{"compound": "nickel monosilicide", "space_group": "Pmmn", "method": "GGA-PBEsol", "N(E) within ~0.2 eV of EF [states/eV per atom]": 0.232, "⟨vF⟩ [10⁵ m/s]": 4.624, "direction-averaged Drude plasma frequency [eV]": 3.939, "bulk resistivity × MFP, directional mean [10⁻¹⁶ Ω m²]": 18.40, "experiment": "NiSi (Pnma): plasma energy = 3.8 eV (Drude fit to optical constants)"}
{"compound": "Y4CuZn", "space_group": "P4/mmm", "method": "r²SCAN", "N(E) within ~0.2 eV of EF [states/eV per atom]": 1.156}
{"compound": "Tl4Bi", "space_group": "P-3m1", "method": "HSE", "N(E) within ~0.2 eV of EF [states/eV per atom]": 0.400}
{"compound": "Ca3SeC3", "space_group": "P-6m2", "system": "-1% biaxial strain in the (0001) plane", "method": "HSE", "computed energy band gap [eV]": 1.93}
{"compound": "Ni4AgAl5", "space_group": "P4/mmm", "method": "PET-OMat-S (machine-learned potential)", "bulk modulus B [GPa]": 140}
{"compound": "V2SiMoC4", "space_group": "P3m1", "system": "-0.5% biaxial strain in the (0001) plane", "method": "SCAN+rVV10", "mean atomic volume [Å3/atom]": 11.3}
{"compound": "Ni3InSn2", "space_group": "P6/mmm", "system": "(0001)-plane biaxial strain: +3%, cell clamped out of plane", "method": "WC", "N(E) within ~0.2 eV of EF [states/eV per atom]": 0.395}
{"compound": "TiCuSiP", "space_group": "P4/nmm", "system": "on the lattice of ZrCuSiP", "method": "GGA-PBEsol", "ρab (phonon-limited, 300 K) [μΩ-cm]": 25.75, "c-axis resistivity due to electron-phonon scattering at 300 K [μΩ-cm]": 63.45, "λep": 0.239, "electron mean free path λ (300 K) [nm]": 8.837}
{"compound": "MgGa2PbN4", "space_group": "Pmm2", "system": "cell parameters taken from MgGa2SnN4", "method": "TASK", "computed direct band gap [eV]": 0.813}
{"compound": "NaAlPH", "space_group": "P63mc", "system": "at 10 GPa", "method": "r²SCAN", "ΔV/V [%]": -16.12}
{"compound": "AlRuAs", "space_group": "P4/nmm", "method": "MACE-MPA-0 (machine-learned potential)", "C44 [GPa]": 42.63, "ν_VRH": 0.269, "aggregate compressional wave velocity VP [km s⁻¹]": 5.304, "transverse wave speed cT in a polycrystalline solid [km s⁻¹]": 2.984, "Debye characteristic temperature from elastic data [K]": 390.1}
{"compound": "Mn5Fe3N2", "space_group": "I4/mmm", "method": "MACE-MPA-0 (machine-learned potential)", "bulk modulus B [GPa]": 156}
{"compound": "Nb3CN2", "space_group": "P-62m", "method": "r²SCAN", "remark": "doubtful: two programs disagree under PBEsol", "ρab (phonon-limited, 300 K) [μΩ-cm]": 26.66}
{"compound": "Cd4Hg2Se2TeS3", "space_group": "C2", "method": "HSE", "minimum optical phonon frequency ω_min at the Γ point (imaginary modes negative) [cm^-1]": 22.22}
{"compound": "Ti4Ga3Si5", "space_group": "Cm", "method": "r2SCAN+SOC", "N(E) within ~0.4 eV of EF [states/eV per atom]": 0.415}
{"compound": "ZrSn3S7Se", "space_group": "P3m1", "method": "r2SCAN+rVV10", "minimum optical phonon frequency ω_min at the Γ point (imaginary modes negative) [cm^-1]": 18.15}
{"compound": "Ni5Ag", "space_group": "P4/mmm", "method": "GGA-PBEsol", "remark": "without LO-TO splitting", "highest-frequency Γ mode without LO–TO splitting [cm^-1]": 288}
{"compound": "La4Ga3Si5", "space_group": "Cm", "method": "PET-OMat-S (machine-learned potential)", "minimum optical phonon frequency ω_min at the Γ point (imaginary modes negative) [cm^-1]": 53.18}
{"compound": "Be2Al2Si2P5N", "space_group": "P1", "method": "r2SCAN+D3(BJ)", "computed energy band gap [eV]": 1.25}
{"compound": "KClF6", "space_group": "R-3", "method": "LDA", "remark": "doubtful", "electron band mass [m_0]": 2.63}
{"compound": "Mg2Sc6C", "space_group": "Fm-3m", "method": "LDA", "minimum optical phonon frequency ω_min at the Γ point (imaginary modes negative) [cm^-1]": 43.38}
{"compound": "GaAlBP3", "space_group": "C222_1", "method": "optB88-vdW", "computed direct band gap [eV]": 1.470}
{"compound": "Si3Ge7", "space_group": "R3m", "method": "LDA", "computed direct band gap [eV]": 0.634}
{"compound": "Al5P3BiSb", "space_group": "R3m", "system": "strained +3.6% in shear between [1-100] and [0001]", "method": "PET-MAD-S 1.6 (machine-learned potential)", "ΔE vs. the undeformed cell [meV/atom]": 2.875, "τ [GPa]": 1.075}
{"compound": "rhombohedral BaBiO3", "space_group": "R-3", "system": "+1.5% biaxial strain in the (11-20) plane", "method": "GGA-PBEsol", "remark": "doubtful: the cells may differ in a second way, such as a distortion that only some of them made, so their differences needn't come from the stated change", "minimum optical phonon frequency ω_min at the Γ point (imaginary modes negative) [cm^-1]": 52.29}
{"compound": "bismuth niobate", "space_group": "C2/c", "system": "-1% biaxial strain parallel to (001)", "method": "LC-ωPBE", "computed energy band gap [eV]": 8.87, "experiment": "unstrained BiNbO4 (phase not stated): band gap = 2.6 eV"}
{"compound": "R-phase bismuth ferrite", "system": "(0001)-plane biaxial strain: -3%, cell clamped out of plane", "method": "PBEsol0", "minimum optical phonon frequency ω_min at the Γ point (imaginary modes negative) [cm^-1]": 96.57}
{"compound": "Na2TeI6", "space_group": "P-31m", "method": "r2SCAN+D3(BJ)", "remark": "without LO-TO splitting", "highest-frequency Γ mode without LO–TO splitting [cm^-1]": 179}
{"compound": "CaYCdAg", "space_group": "F-43m", "method": "GGA-PBEsol", "Debye characteristic temperature from elastic data [K]": 234.0}
{"compound": "SrGe2Br6", "space_group": "C2/m", "method": "rVV10", "harmonic average of the effective mass of holes over crystal directions [m_0]": 1.148}
{"compound": "lithium oxide", "space_group": "P4_2/mnm", "system": "uniaxial [100] strain of +0.75%", "method": "rigid-ion Morse (force field)", "mean atomic volume [Å3/atom]": 9.9, "experiment": "unstrained Li2O (Fm-3m): volume = 8.23 Å³/atom (diffraction)"}
{"compound": "Ca3CdF4Cl4", "space_group": "Pm", "method": "r2SCAN+D3(BJ)", "remark": "doubtful", "harmonic average of the effective mass of holes over crystal directions [m_0]": 2.184}